First-principles data

Q: What does rev-vdW-DF2 give for monoclinic VMo3Te2S6 in Pm (+1.6% strain applied along the [100] axis)?
A: The D(E) averaged from about 0.4 eV below to about 0.4 eV above EF is 0.409 states/eV per atom.

Q: What does DFT (LDA) give for hexagonal ordered GaTe0.5Se0.5 in P-6m2 (-2% strain applied along the [1-100] axis) (remark: doubtful: the gap is so narrow that the bands may be crossed or inverted)?
A: The theoretical Eg (direct) is 0.096 eV.
In the lab, GaTe0.5Se0.5 (alloy, monoclinic, C2/m) shows a band gap of 1.8 eV (nanostructure, photoluminescence).

Task: estimate the DFT (PBE) result for rhombohedral Al4C2Si in R3m.
Answer: length of lattice vector a 3.206 Å, unit cell dimension c 33.62 Å, calculated density 2.664 g cm⁻³ and average nearest-neighbor distance 2.143 Å

Task: estimate the DFT (PBEsol) result for CaBPF10 in P-62m.
Answer: volume 12.2 Å3/atom

Task: estimate the PBEsol+D3(BJ) result for delafossite CuInO2 in R-3m.
Answer: volume 13.3 Å3/atom
In the lab, CuInO2 (R-3m) shows a volume of 13.60 Å³/atom (diffraction).

Task: estimate the DFT (LDA) result for cubic AgCu2Sn in F-43m.
Answer: D(E) averaged from about 0.2 eV below to about 0.2 eV above EF 0.217 states/eV per atom and ⟨vF⟩ 12.20 10⁵ m/s

Q: What does DFT (LDA) give for rhombohedral CdInAlO4 in R3m ((0001) in-plane biaxial strain of +1.5%)?
A: The volume is 12.2 Å3/atom.

Task: estimate the PBE+U result for glaserite-type Rb3YV2O8.
Answer: length of lattice vector a 6.083 Å and unit cell dimension c 8.018 Å